Simulation summary

PET-OMat-S (machine-learned potential) predicts that rock-salt PbTe (Fm-3m) (+0.75% biaxial strain in the (001) plane) has an energy relative to the unstrained structure of 1.217 meV/atom and a mean biaxial stress (tension positive) of 0.719 GPa.

GFN1-xTB (tight binding) gives CaF2-type nickel disilicide (applied [001]–[110] shear of +4.5%) an energy relative to the unstrained structure of 2.064 meV/atom and a shearing stress (τ) of 0.733 GPa.

PBE+D3(BJ) gives fcc calcium metal (#225) (-4.5% biaxial strain in (001), no Poisson relaxation) a mean density of states in a window of roughly ±0.2 eV centred on EF of 1.183 states/eV per atom, an average Fermi velocity of 3.160 10⁵ m/s, a Drude plasma energy ħω_p averaged over directions of 3.283 eV, an intraband plasma frequency ωp (E ∥ ab) of 3.335 eV, a ħω_p,c of 3.176 eV and a direction-averaged resistivity scaling figure of merit (ρ0λ) of 13.44 10⁻¹⁶ Ω m².

PBEsol predicts that bcc elemental sodium has a D_calc of 1.048 g/cm3. In the lab, it shows a density of 0.971 g/cm³ (at STP).

PBEsol gives Ta3WC2 (#156) a calculated electronic band gap of 0.0 eV.

LDA predicts that Na3Sc2InS6 (#12) has an electron effective mass of 0.63 mₑ.

PBEsol predicts that K2CdCl4 (#139) (remark: without LO-TO splitting) has an ω_max(Γ) of 262 cm-1.

EAM (force field) gives B2 MgAg (at 10 GPa) (remark: without LO-TO splitting) an ω_max(Γ) of 287 cm-1.

r²SCAN gives GeO2 (Cc) a ΔEf of -1.8 eV/atom. When GeO2 (hexagonal, P3121) is measured, the formation enthalpy is -537.6 kJ/mol.

PBEsol gives hexagonal magnesium diboride (+0.8% [0001] uniaxial strain) a mean transverse normal strain of -0.061 %.

PBEsol predicts that antifluorite dilithium telluride (ε = +2.4% along [111], all other strain components zero) has a harmonic mean of the directional hole effective masses of 0.458 mₑ, an energy relative to the unstrained structure of 2.174 meV/atom and a uniaxial stress (tension positive) of 1.270 GPa.

MEAM (force field) gives rock-salt NbC (Fm-3m) (at 2 GPa) (remark: without LO-TO splitting) an ω_max(Γ) of 532 cm-1. When NbC (Fm-3m) at ambient pressure is measured, the zone-centre TO phonon is 17 THz (zone-centre optical mode, TO and LO not distinguished).

PET-OMAD-S (machine-learned potential) gives Mg3ZnSe4 (Cm) a cell volume per atom of 25 Å3/atom.

PBEsol predicts that hcp lutecium has a phonon resistivity ρph perpendicular to c at T = 300 K of 52.82 μΩ·cm, a phonon-limited electrical resistivity ρc at 300 K of 24.26 μΩ·cm, a total EPC strength λ of 0.569 and an electron mean free path λ (300 K) of 2.727 nm. Measurements on it find a resistivity of 76.6 μΩ cm (in the basal plane, 295 K, handbook value), a resistivity of 34.7 μΩ cm (along c, 295 K, handbook value) and an electron–phonon coupling constant of 0.31.

PBEsol+D3 predicts that CsKI2 (#123) (remark: doubtful: it includes the strain energy of another functional's geometry) has an energy relative to the composition-weighted average of KI and CsI in their Fm-3m forms of 31.64 meV/atom.

PBE predicts that RuWN (#129) (fixed ZrWN cell) has a mean density of states in a window of roughly ±0.2 eV centred on EF of 0.974 states/eV per atom.